Calculated properties

r²SCAN+rVV10 run on ZrSiO4 (I41/amd), H substituting for O, 1 in 24 finished: substitution energy = 6.87 eV
GGA-PBEsol run on RhCoAl2(110) surface (Fm-3m, no. 225), 12.3 Å film finished: surface formation energy = 2.18 J/m^2
vdW-DF2 run on MnS2 (manganese disulfide) (Pm, no. 6), S_i^{0} center, 24-atom cell, Mn-rich (remark: doubtful: it includes the strain energy of another functional's geometry) finished: defect formation energy = 3.79 eV
HSE run on FeSi (iron monosilicide) (Pm-3m, no. 221), Sb_Si center, 1 in 16 finished: density of electronic states g(E) within roughly 0.4 eV on either side of the Fermi level = 0.321 states/eV per atom
MACE-MPA-0 (machine-learned potential) run on Cd2SnSe4 (I-42m), Sb substituting for Se, 1 in 20 finished: substitution energy = 1.41 eV
HSE run on Mg2HgZn3S6 (Cm, no. 8), Va_S^{0} center (next to 1 Hg, 2 Mg and 1 Zn), 36-atom cell finished: average outward relaxation of the first-neighbor shell around the defect = -0.179 Å, maximum displacement of a host atom from its unrelaxed position = 1.163 Å
r²SCAN run on LaYSbO2 (I4mm), (100) surface, 7.8 Å film finished: surface formation energy = 0.93 J/m^2
PBEsol+DMFT run on Cr2Hf2WC5 (R-3m, no. 166) finished: largest persistent d-electron local moment in the paramagnet = 1.440 μB, max. instantaneous d moment = 2.327 μB
GGA-PBEsol run on HfAgGe2 (P4/nmm, no. 129) finished: cell volume per atom = 17.3 Å3/atom
r²SCAN+D4 run on AlIn5Ga2Te4Se4 (Pm, no. 6) (remark: doubtful: it includes the strain energy of another functional's geometry) finished: In3GaTe2Se2–Al3GaTe2Se2 mixing energy (R3m endmembers as reference) = -3.509 meV/atom
HSE run on Mg8Rh2Au(001) surface (C2/m, no. 12), 6.2 Å film finished: calculated band gap = 0.00 eV
HISS run on Fr4OCl2 (I4/mmm, no. 139) finished: electron effective mass m* = 0.39 m_0
r²SCAN run on RuPSe(010) surface (P2_1/c, no. 14), 8.9 Å film finished: surface formation energy = 1.26 J/m^2
GGA-PBEsol run on TiCo3Al2 (Cmmm, no. 65), Va_Ti^{0} center, 36-atom cell finished: density of electronic states g(E) within roughly 0.4 eV on either side of the Fermi level = 0.568 states/eV per atom, total spin magnetic moment of the cell = 0.000 μB, maximum atom-resolved spin moment = 0.000 μB
r²SCAN run on SrRhSn (P4/nmm, no. 129) finished: unit-cell parameter a = 4.543 Å, c-axis lattice parameter = 7.512 Å
PBEsol+SOC run on 2H-tantalum diselenide (P6_3/mmc, no. 194) finished: density of electronic states g(E) within roughly 0.4 eV on either side of the Fermi level = 0.632 states/eV per atom
vdW-DF2 run on Fr2NaRhF6 (Fm-3m, no. 225), Ca_Na center, 1 in 4 finished: total spin magnetic moment of the cell = 0.999 μB, maximum atom-resolved spin moment = 0.279 μB
HSE run on In7GaS8 (Pm, no. 6), Si_In center (site 5 of 5), 14.3% Si finished: calculated widest band gap in the vicinity of the Fermi level = 1.058 eV, calculated ε(lowest unoccupied) − ε(highest occupied) = 0.000 eV
HSE run on UIr2Ge2 (P4/nmm), (100) surface, 4.1 Å film (remark: not the ground state) finished: calculated band gap = 0.00 eV
GGA-PBEsol run on Ga2PAs (P1, no. 1), Sn_Ga center (site 3 of 4), under +2% of biaxial strain in the (010) plane ({110} on the underlying cubic axes), 1 in 16 finished: unit-cell parameter a = 3.927 Å, unit-cell parameter b = 6.906 Å, c-axis lattice parameter = 6.930 Å, average nearest-neighbor distance at the 4-coordinate dopant site = 2.600 Å, relative change in volume per atom = 1.139 %
r²SCAN run on HfTa2WC4 (Cm, no. 8) finished: elastic Debye temperature θ_D = 572.1 K
HSE run on Ti2VMo2(0001) surface (R-3m, no. 166), 9.0 Å film finished: density of electronic states g(E) within roughly 0.2 eV on either side of the Fermi level = 0.797 states/eV per atom
HSE run on L12 Mn3Ge (Pm-3m, no. 221) finished: density of electronic states g(E) within roughly 0.4 eV on either side of the Fermi level = 0.678 states/eV per atom, degree of spin polarisation around E_F = -65.44 %, maximum atom-resolved spin moment = 3.918 μB; vs experiment: ordered moment = 0.87 μB (powder, for Mn, saturation magnetisation per Mn)
HISS run on FeSi-type PtAl finished: density of electronic states g(E) within roughly 0.4 eV on either side of the Fermi level = 0.186 states/eV per atom